First-principles data

crystal	symmetry	system	theory	result	lab value
trigonal ordered ZnS0.5Te0.5(11-20) surface	P3m1	slab thickness = 4.0 Å	PBEsol+D3(BJ)	VBM depth below vacuum 5.88 eV	-
Cu	-	-	PET-OMat-S (machine-learned potential)	bulk modulus K 145 GPa	bulk modulus = 137 GPa